HfTiVN₃ (P-3m1, No. 164), Zr incorporated on the Ti sublattice, dopant: Zr, 16.7% by r²SCAN -> lattice constant a 3.082 Å, lattice constant c 14.74 Å, mean distance from the doped site to its 6 nearest neighbours 2.218 Å, change in volume per atom 1.558 %
ordered Hf₀.₅Ti₀.₅O₂ (Pmma, No. 51) by r²SCAN -> lattice constant a 3.894 Å, lattice constant b 3.881 Å, lattice constant c 10.04 Å
Au3In2Ga4 (P-3m1), Zn substituting for Ga (10-fold site), 25% Zn by GGA-PBEsol -> lattice constant a 4.385 Å, lattice constant c 10.81 Å, mean distance from the doped site to its 10 nearest neighbours 2.873 Å, change in volume per atom -1.766 %
PbCdTe₂ (R-3m, No. 166), Al incorporated on the Cd sublattice, dopant: Al, 14.3% by GGA-PBE -> lattice constant a 4.469 Å, lattice constant c 21.94 Å, mean distance from the doped site to its 6 nearest neighbours 2.899 Å, change in volume per atom -0.934 %
TiTaC2 (Pmmn), W substituting for Ti, 1 in 8 by r²SCAN -> lattice constant a 3.114 Å, lattice constant b 4.401 Å, lattice constant c 6.218 Å, mean distance from the doped site to its 6 nearest neighbours 2.203 Å, change in volume per atom 0.019 %
calcite-type VBO3 (R-3c), Hf substituting for V, 1 in 8 by GGA-PBEsol -> lattice constant a 4.639 Å, lattice constant c 14.55 Å, mean distance from the doped site to its 6 nearest neighbours 2.067 Å, change in volume per atom 2.846 %
B2 MnPd (Pm-3m, No. 221), Cu incorporated on the Pd sublattice, 1 out of 16 by GGA-PBEsol -> lattice constant a 3.046 Å, mean distance from the doped site to its 8 nearest neighbours 2.594 Å, change in volume per atom -0.496 %
Pb₃Si₃N₈ (C2, No. 5), S incorporated on the N sublattice (site 1 of 4), dopant: S, 6.25% by r²SCAN -> lattice constant a 9.872 Å, lattice constant b 7.425 Å, lattice constant c 6.897 Å, mean distance from the doped site to its 2 nearest neighbours 2.270 Å, change in volume per atom 5.149 %
C16 Zr₂Ni, Ti incorporated on the Zr sublattice, 1 out of 16 by GGA-PBE -> lattice constant a 6.478 Å, lattice constant c 5.217 Å, mean distance from the doped site to its 15 nearest neighbours 3.122 Å, change in volume per atom -1.138 %
Hf5ZrN6 (P-6m2) by GGA-PBE -> lattice constant a 3.156 Å, lattice constant c 16.35 Å
PtBiTe (P213), Cl substituting for Te, 1 in 8 by r²SCAN -> lattice constant a 6.722 Å, mean distance from the doped site to its 4 nearest neighbours 2.863 Å, change in volume per atom -0.126 %
WC-type MoN (P-6m2) by r²SCAN -> lattice constant a 2.866 Å, lattice constant c 2.843 Å, density 9.026 g/cm³, mean distance to the nearest neighbour 2.182 Å, mean distance from Mo to its 6 nearest neighbours 2.182 Å; vs experiment: a = 2.86, c = 2.804 Å (WC type); MoN (hexagonal): density 9.2 g/cm³ (298 K)
HfZr₂N₃ (P-3m1, No. 164) by GGA-PBEsol -> lattice constant a 3.205 Å, lattice constant c 7.868 Å, density 9.559 g/cm³, mean distance to the nearest neighbour 2.254 Å, shortest distance between two atoms 2.243 Å
delta′-Ti₂N, C incorporated on the N sublattice, 1 out of 10 by GGA-PBE -> lattice constant a 4.157 Å, lattice constant c 8.887 Å, mean distance from the doped site to its 6 nearest neighbours 2.088 Å, change in volume per atom 0.594 %
D88 V₅Si₃ by GGA-PBE -> lattice constant a 7.117 Å, lattice constant c 4.834 Å; vs experiment: a = 7.135, c = 4.842 Å (hexagonal, Mn5Si3 type, phase marked (C) in the table)
defect chalcopyrite CdGa₂S₄, Sb incorporated on the Cd sublattice, 1 out of 5 by GGA-PBEsol -> lattice constant a 5.692 Å, lattice constant c 9.909 Å, mean distance from the doped site to its 4 nearest neighbours 2.682 Å, change in volume per atom 2.565 %
ordered Ba₀.₅Sr₀.₅Zr₀.₅Ti₀.₅O₃ (P4₂/m, No. 84), Hf incorporated on the Zr sublattice, 1 out of 4 by GGA-PBEsol -> lattice constant a 5.703 Å, lattice constant c 8.081 Å, mean distance from the doped site to its 6 nearest neighbours 2.072 Å, change in volume per atom -0.169 %
GdBi2O4I (P4/mmm) by GGA-PBEsol -> lattice constant a 3.918 Å, lattice constant c 9.506 Å; vs experiment: a = 3.926, c = 9.578 Å (powder, diffraction)
c-BP, S incorporated on the P sublattice, 1 out of 27 by GGA-PBEsol -> lattice constant a 4.519 Å, mean distance from the doped site to its 4 nearest neighbours 1.976 Å, change in volume per atom -0.149 %
rock-salt InN (Fm-3m) by GGA-PBE -> lattice constant a 4.708 Å
Hf4Zr2C3N3 (Cm), B substituting for C (site 2 of 3), 8.33% B by GGA-PBE -> lattice constant a 17.00 Å, lattice constant b 3.275 Å, lattice constant c 5.674 Å, mean distance from the doped site to its 6 nearest neighbours 2.328 Å, change in volume per atom 0.464 %
TiMo₃N₂ (Imm2, No. 44), In incorporated on the Mo sublattice (site 3 of 3), dopant: In, 6.67% by GGA-PBE -> lattice constant a 4.235 Å, lattice constant b 4.327 Å, lattice constant c 8.033 Å, mean distance from the doped site to its 3 nearest neighbours 2.328 Å, change in volume per atom 1.979 %
PdCoO₂ delafossite by GGA-PBEsol -> lattice constant a 2.814 Å, lattice constant c 17.68 Å, density 8.107 g/cm³, mean distance to the nearest neighbour 1.911 Å, shortest distance between two atoms 1.884 Å; vs experiment: a = 2.83, c = 17.73 Å (3R delafossite, 300 K)
RuPdSi4 (R-3m), In substituting for Si (10-fold site), 1 in 16 by GGA-PBE -> lattice constant a 4.118 Å, lattice constant c 19.79 Å, mean distance from the doped site to its 10 nearest neighbours 2.798 Å, change in volume per atom 2.878 %
TaSi₂ (Fddd, No. 70) by GGA-PBE -> lattice constant a 4.801 Å, lattice constant b 8.535 Å, lattice constant c 8.661 Å
WHfS₂Te₂ (P-6m2, No. 187), Cl incorporated on the Te sublattice, 1 out of 8 by PBE+D3(BJ) -> lattice constant a 3.275 Å, lattice constant c 13.77 Å, mean distance from the doped site to its 12 nearest neighbours 3.308 Å, change in volume per atom 0.151 %
TaAs (I4₁md, No. 109), P incorporated on the As sublattice, 1 out of 18 by GGA-PBE -> lattice constant a 3.452 Å, lattice constant c 11.78 Å, mean distance from the doped site to its 6 nearest neighbours 2.573 Å, change in volume per atom -0.554 %
ordered Hf₀.₂₅Zr₀.₇₅N (Pm-3m, No. 221) by r²SCAN -> lattice constant a 4.569 Å
CaLaAlO₄ (I4mm, No. 107) by r²SCAN -> lattice constant a 3.703 Å, lattice constant c 12.33 Å
Hf₅Zr₂N₇ (Immm, No. 71) by GGA-PBE -> lattice constant a 3.215 Å, lattice constant b 4.551 Å, lattice constant c 22.58 Å
Sn₃N₄ (P31c, No. 159), Ce incorporated on the Sn sublattice (site 1 of 2), 1 out of 12 by GGA-PBEsol -> lattice constant a 9.162 Å, lattice constant c 6.650 Å, mean distance from the doped site to its 4 nearest neighbours 2.195 Å, change in volume per atom 1.871 %
ordered Hf₀.₅Ti₀.₅N (Pmmn, No. 59), Zr incorporated on the Ti sublattice, 1 out of 8 by r²SCAN -> lattice constant a 3.066 Å, lattice constant b 5.313 Å, lattice constant c 5.285 Å, mean distance from the doped site to its 6 nearest neighbours 2.230 Å, change in volume per atom 1.626 %